Simulation summary

CaAl2O4 in P21/m, Ta_Ca, 1 out of 4 by HSE06 → theoretical widest gap near the Fermi level 4.108 eV, theoretical gap between filled and empty levels 1.319 eV, net spin moment of the cell 1 μB, largest spin moment on one atom 0.645 μB
L12 TaRh3 in Pm-3m, Cd substituting for Rh, 1 in 24 by HSE06 → density of states within about 0.4 eV of the Fermi level 0.397 states/eV per atom
CaCuO2 in P4/mmm, Ta substituting for Ca, 1 in 8 by PET-OMAD-S (machine-learned potential) → substitution energy -0.51 eV
SnGeSb4Te8 in C2/m, sheet, layer count 2 by LDA → electron affinity 4.27 eV
Nb5Mo4 in P-3m1 by LDA (remark: doubtful: it includes the strain energy of another functional's geometry) → energy of formation -0.11 eV per atom
MgCd2Te3 in Cc by r2SCAN → lattice constant a 7.992 Å, lattice constant b 13.84 Å, lattice constant c 7.996 Å
VPO5 in P4/nmm by r2SCAN+D3(BJ) → hole mass (harmonic mean over directions) 1.886 m_e
corundum-type In2S3, Ga_In, 1 out of 12 by DD-r2SCANH → theoretical widest gap near the Fermi level 1.667 eV, theoretical gap between filled and empty levels 1.667 eV [experiment: undoped In2S3 (beta, tetragonal, I41/amd): band gap 2.0 eV (single crystal, optical absorption)]
Mg7InSn2 in I4/mmm by PET-OMat-S (machine-learned potential) → elastic constant C44 19.27 GPa, Poisson's ratio (Hill average) 0.321, longitudinal speed of sound in a polycrystal 4.192 km/s, transverse speed of sound in a polycrystal 2.152 km/s, elastic Debye temperature 245.6 K
Pb3SnSe4 in I4/mmm, (100)-oriented surface, 9.1 Å thin film by r2SCAN+rVV10 → ionization potential 4.24 eV
Pt2Zn3Sn2 in P63/mmc, Ag_Zn (9-fold site), 1 out of 18 by PBEsol → density of states within about 0.4 eV of the Fermi level 0.285 states/eV per atom
Cu2MnSiSe4 in Pmn21 by PBEsol → theoretical widest gap near the Fermi level 0.283 eV, theoretical gap between filled and empty levels 0.283 eV
ScAuIn in P63/mmc, (10-10)-oriented surface, 12.4 Å thin film by PBEsol → work function 3.15 eV
TaW4N5 in P-6m2, V_N^0 (site 3 of 3), supercell size: 40 atoms by PBEsol → density of states within about 0.4 eV of the Fermi level 0.401 states/eV per atom
Pd4CuIn3 in P4/mmm by r2SCAN → volume 16.4 Å³ per atom
Sc5As4S in Immm by MACE-MPA-0 (machine-learned potential) → shear modulus (Hill average) 59.82 GPa, Young's modulus (Hill average) 145.3 GPa, Poisson's ratio (Hill average) 0.215, longitudinal speed of sound in a polycrystal 5.987 km/s, transverse speed of sound in a polycrystal 3.608 km/s, elastic Debye temperature 436.8 K
CsGeBrI2 in P1 by r2SCAN → theoretical widest gap near the Fermi level 1.191 eV, theoretical gap between filled and empty levels 1.191 eV
BaMnS2O8 in P321, V_O^0 (4-fold site), supercell size: 36 atoms by PBEsol → net spin moment of the cell 15 μB, largest spin moment on one atom 4.292 μB
Mn2Fe5Co in I4mm, (100) surface, 9.8 Å film by HSE06 → density of states within about 0.2 eV of the Fermi level 0.285 states/eV per atom, spin polarisation near the Fermi level -21.92 %, largest spin moment on one atom 3.888 μB
ZrPdAg in I4mm, (110)-oriented surface, 12.3 Å thin film by r2SCAN+SOC → work function 4.26 eV
2H delafossite AgAlO2 by AM05+U → theoretical widest gap near the Fermi level 1.532 eV, theoretical gap between filled and empty levels 1.532 eV [experiment: AgAlO2 (orthorhombic β, Pna21): band gap 2.95 eV]
Hf2Ni2GaBi in I-42d, (010) surface, 8.5 Å film by r2SCAN+rVV10 → electron affinity 4.09 eV
NbIr, (101) film, about 9 Å thick by MGGAC → density of states within about 0.2 eV of the Fermi level 0.795 states/eV per atom
Na2HgBr4 in Cmmm, neutral Br vacancy (5-fold site), 28-atom cell by PBEsol → theoretical widest gap near the Fermi level 1.782 eV, theoretical gap between filled and empty levels 0.000 eV